Calculated properties

Ag5Pd (R32) by r²SCAN (remark: without LO-TO splitting) => highest Γ-point phonon frequency 175 cm^-1
AlB2-type VB2 (P6/mmm), +3% uniaxial strain along [0001] by HSE (remark: without LO-TO splitting) => highest Γ-point phonon frequency 962 cm^-1
tetragonal CrNi2Ag (P4/mmm), at a pressure of 2.5 GPa by GGA-PBEsol (remark: without LO-TO splitting) => highest Γ-point phonon frequency 312 cm^-1
cubic PtAg3 (Pm-3m), +2% (111) biaxial strain, out-of-plane dimension fixed by PET-OMAD-S (machine-learned potential) (remark: without LO-TO splitting) => highest Γ-point phonon frequency 171 cm^-1
FeNi2Te4 (C2/m), +2% biaxial strain in the (001) plane by r²SCAN (remark: without LO-TO splitting) => highest Γ-point phonon frequency 201 cm^-1
rhombohedral TiNbC2 (R3m), lattice parameters set to TiCrC2 values by r²SCAN (remark: without LO-TO splitting) => highest Γ-point phonon frequency 874 cm^-1
4H-Ag, +2.4% uniaxial deformation along [11-20] by HISS (remark: without LO-TO splitting) => highest Γ-point phonon frequency 153 cm^-1
tetragonal GaAl2N3 (I-4m2), at a pressure of 3 GPa by r²SCAN (remark: without LO-TO splitting) => highest Γ-point phonon frequency 803 cm^-1
orthorhombic SrCaZnAs2 (Cmc2_1), +1.6% (100) biaxial strain, out-of-plane dimension fixed by PET-OMAD-S (machine-learned potential) (remark: without LO-TO splitting) => highest Γ-point phonon frequency 246 cm^-1
orthorhombic CoPtCu (Imm2) by r²SCAN (remark: without LO-TO splitting) => highest Γ-point phonon frequency 228 cm^-1
tetragonal SrAu2Zn2 (I4/mmm) by MACE-MPA-0 (machine-learned potential) (remark: without LO-TO splitting) => highest Γ-point phonon frequency 136 cm^-1
monoclinic In2Si2O7 (P2_1/c) by r²SCAN (remark: without LO-TO splitting) => highest Γ-point phonon frequency 1199 cm^-1 [measured: In2Si2O7 (C2/m): highest zone-centre phonon = 1175 cm⁻¹ (infrared spectroscopy)]
OsSi2 (Fm-3m), on the lattice of FeSi2 by r²SCAN (remark: without LO-TO splitting) => highest Γ-point phonon frequency 421 cm^-1
trigonal SrMgAu2Si2 (P-3m1), lattice parameters set to SrMgCu2Si2 values by PET-OMat-S (machine-learned potential) (remark: without LO-TO splitting) => highest Γ-point phonon frequency 341 cm^-1
triclinic KVOBr3Cl (P1), +1.5% isotropic strain within the (001) plane by GGA-PBEsol (remark: without LO-TO splitting) => highest Γ-point phonon frequency 966 cm^-1
NbTiWSi6 (P2) by GGA-PBEsol (remark: without LO-TO splitting) => highest Γ-point phonon frequency 422 cm^-1